DFT results

According to DFT-PBEsol, GeSiAs$_2$O in Cc, no. 9 has a lattice constant a of 10.54 Å, a lattice constant b of 6.343 Å, a lattice constant c of 6.096 Å, a density of 4.346 g/cm³, a mean distance to the nearest neighbour of 1.988 Å and a β of the conventional cell of 90.43 °.
According to DFT-PBE, CoNi$_4$Si$_{10}$ in R$\bar{3}$m, no. 166 (uniaxial strain ε = -2% along [0001]) has a lattice constant a of 3.851 Å, a lattice constant c of 45.97 Å, a density of 4.849 g/cm³, a mean distance to the nearest neighbour of 2.311 Å, a shortest distance from Ni to its first shell of neighbours of 2.309 Å and a longest distance from Ni to its first shell of neighbours of 2.364 Å.
According to DFT-PBE, In$_6$AlAs$_4$Sb$_3$ in R3m, no. 160 (+2% (0001) biaxial strain) has a lattice constant a of 4.563 Å, a lattice constant c of 75.84 Å, a density of 5.030 g/cm³, a mean distance to the nearest neighbour of 2.710 Å, a shortest distance from As to its first shell of neighbours of 2.675 Å and a longest distance from As to its first shell of neighbours of 2.755 Å.
At the DFT-PBE level, FeCo$_6$Pt$_7$ in P4/mmm, no. 123 (-1.5% (001) biaxial strain) shows a lattice constant a of 2.659 Å, a lattice constant c of 26.56 Å, a density of 15.69 g/cm³, a mean distance to the nearest neighbour of 2.659 Å, a shortest distance from Fe to its first shell of neighbours of 2.659 Å and a longest distance from Fe to its first shell of neighbours of 2.698 Å.
According to DFT-PBEsol, Mn$_2$Fe$_3$ in Fmmm, no. 69 (-3.6% (001) biaxial strain) has a lattice constant a of 2.659 Å, a lattice constant b of 3.760 Å, a lattice constant c of 20.35 Å, a density of 9.053 g/cm³, a mean distance to the nearest neighbour of 2.303 Å and a shortest distance from Fe to its first shell of neighbours of 2.303 Å.
At the DFT (r2SCAN) level, Sc3InGa2N6 in C2 shows a lattice constant a of 5.469 Å, a lattice constant b of 9.401 Å, a lattice constant c of 5.464 Å, a density of 5.938 g/cm³ and a mean distance to the nearest neighbour of 2.182 Å.
At the DFT-PBEsol level, RuCoAl$_2$ in P4/mmm, no. 123 (uniaxial strain ε = -1% along [110]) shows a lattice constant a of 4.085 Å, a lattice constant c of 2.958 Å, a density of 7.198 g/cm³, a mean distance to the nearest neighbour of 2.522 Å, a shortest distance from Al to its first shell of neighbours of 2.522 Å and a longest distance from Al to its first shell of neighbours of 2.522 Å.
According to DFT (r2SCAN), Y3TiO6 in P-62m has a lattice constant a of 6.829 Å, a lattice constant c of 4.236 Å, a density of 3.985 g/cm³, a mean distance to the nearest neighbour of 2.063 Å, a shortest distance from Ti to its first shell of neighbours of 1.893 Å and a longest distance from Ti to its first shell of neighbours of 2.118 Å.
At the DFT-PBEsol level, MgGeN$_2$ in P3m1, no. 156 shows a lattice constant a of 3.209 Å, a lattice constant c of 5.372 Å, a density of 4.330 g/cm³ and a mean distance to the nearest neighbour of 1.876 Å. Experiment gives MgGeN2 (Pna21) a density of 4.41 g/cm³ (X-ray density, X-ray powder diffraction).
According to DFT (r2SCAN), Ag$_3$In$_3$Sn$_2$ in Pmm2, no. 25 has a lattice constant a of 4.506 Å, a lattice constant b of 6.355 Å, a lattice constant c of 6.519 Å, a density of 8.055 g/cm³, a mean distance to the nearest neighbour of 2.904 Å and a shortest distance from Ag to its first shell of neighbours of 2.813 Å.
According to PBE+D3(BJ), trigonal Te in P3121 (+2% uniaxial strain along [1-100]) has a lattice constant a of 4.369 Å, a lattice constant c of 5.919 Å, a density of 6.578 g/cm³, a mean distance to the nearest neighbour of 2.924 Å, a shortest distance from Te to its first shell of neighbours of 2.922 Å and a longest distance from Te to its first shell of neighbours of 2.929 Å. Measurements on unstrained Te (P3221) find a = 4.447, c = 5.915 Å (diffraction). Measurements on unstrained Te (metallic, P3121) find a density of 6.25 g/cm³ (293 K).
According to DFT-PBE, Pt$_3$Cd$_3$In$_2$ in Pmm2, no. 25 (uniaxial strain ε = -1% along [010]) has a lattice constant a of 4.863 Å, a lattice constant b of 6.073 Å, a lattice constant c of 5.119 Å, a density of 12.65 g/cm³, a mean distance to the nearest neighbour of 2.857 Å and a shortest distance from Cd to its first shell of neighbours of 2.880 Å.
At the DFT-PBE level, Li$_2$BiAsF$_{12}$ in P$\bar{1}$, no. 2 (uniaxial strain ε = +0.5% along [001]) shows a lattice constant a of 5.280 Å, a lattice constant b of 5.491 Å, a lattice constant c of 9.204 Å, a density of 3.920 g/cm³, a mean distance to the nearest neighbour of 1.914 Å and a shortest distance from Li to its first shell of neighbours of 2.007 Å.
At the PBE+D3(BJ) level, VW$_2$NbS$_8$ in Pmm2, no. 25 (+1.5% (010) biaxial strain) shows a lattice constant a of 3.236 Å, a lattice constant b of 11.82 Å, a lattice constant c of 5.614 Å, a density of 5.938 g/cm³, a mean distance to the nearest neighbour of 2.400 Å and a shortest distance from V to its first shell of neighbours of 2.365 Å.
According to DFT-PBEsol, Ti$_4$CN$_3$ in Pmmm, no. 47 (at 6 GPa) has a lattice constant a of 2.968 Å, a lattice constant b of 4.196 Å, a lattice constant c of 11.88 Å, a density of 5.511 g/cm³, a mean distance to the nearest neighbour of 2.091 Å and a shortest distance from C to its first shell of neighbours of 2.085 Å.
According to PBE+D3(BJ), HfSe2 in P-3m1 (at 2 GPa) has a lattice constant a of 3.677 Å, a lattice constant c of 5.911 Å, a density of 8.073 g/cm³, a mean distance to the nearest neighbour of 2.655 Å and a mean distance from the Hf site to its 6 nearest neighbours of 2.655 Å. As measured, HfSe2 (CdI2 type, P-3m1) at ambient pressure has a = 3.744 Å. As measured, HfSe2 (P-3m1) at ambient pressure has a density of 7.46 g/cm³.
According to DFT-PBEsol, SnGeSiN$_4$ in I2$_1$2$_1$2$_1$, no. 24 has a lattice constant a of 6.800 Å, a lattice constant b of 6.940 Å, a lattice constant c of 6.989 Å, a density of 5.547 g/cm³ and a mean distance to the nearest neighbour of 1.804 Å.
According to DFT-PBEsol, 19H-SiC in P3m1 (+4.5% uniaxial strain along [0001]) has a lattice constant a of 3.070 Å, a lattice constant c of 50.03 Å, a density of 3.098 g/cm³, a mean distance to the nearest neighbour of 1.896 Å, a shortest distance from C to its first shell of neighbours of 1.895 Å and a longest distance from C to its first shell of neighbours of 1.963 Å. Measurements on unstrained SiC (6H + 15R) find a density of 3.22 g/cm³ (ceramic, hot-pressed, Archimedes water immersion). Measurements on unstrained SiC (α, 19-layer, P3m1) find a = 3.073, c = 47.75 Å.
According to rev-vdW-DF2, Ge$_2$BiSbTe$_5$ in R3m, no. 160 has a lattice constant a of 4.260 Å, a lattice constant c of 53.64 Å, a density of 6.582 g/cm³, a mean distance to the nearest neighbour of 2.973 Å, a shortest distance from Ge to its first shell of neighbours of 2.839 Å and a longest distance from Ge to its first shell of neighbours of 2.848 Å.
According to DFT-PBEsol, Ti$_2$NbTa$_2$C$_5$ in R3m, no. 160 (uniaxial strain ε = -1% along [1$\bar{1}$00]) has a lattice constant a of 3.086 Å, a lattice constant c of 38.06 Å, a density of 9.634 g/cm³, a mean distance to the nearest neighbour of 2.179 Å, a shortest distance from C to its first shell of neighbours of 2.153 Å and a longest distance from C to its first shell of neighbours of 2.218 Å.
At the DFT-PBE level, Pb$_2$TiSiO$_6$ in P4/mmm, no. 123 (at 5 GPa) shows a lattice constant a of 5.354 Å, a lattice constant c of 3.904 Å, a density of 8.700 g/cm³, a mean distance to the nearest neighbour of 2.020 Å, a shortest distance from Pb to its first shell of neighbours of 2.677 Å and a longest distance from Pb to its first shell of neighbours of 2.721 Å.
According to DFT-PBEsol, Ta$_3$Zn in Pmm2, no. 25 has a lattice constant a of 2.809 Å, a lattice constant b of 4.765 Å, a lattice constant c of 5.084 Å, a density of 14.84 g/cm³ and a mean distance to the nearest neighbour of 2.809 Å.
At the DFT-PBEsol level, Ti$_8$CN$_3$ in C222, no. 21 shows a lattice constant a of 5.842 Å, a lattice constant b of 8.796 Å, a lattice constant c of 5.845 Å, a density of 4.832 g/cm³, a mean distance to the nearest neighbour of 2.044 Å and a shortest distance from C to its first shell of neighbours of 2.059 Å.
According to PBE+U, RbK₂FeF₅ in P4/mbm, tetragonal has a lattice constant a of 7.309 Å and a lattice constant c of 6.404 Å.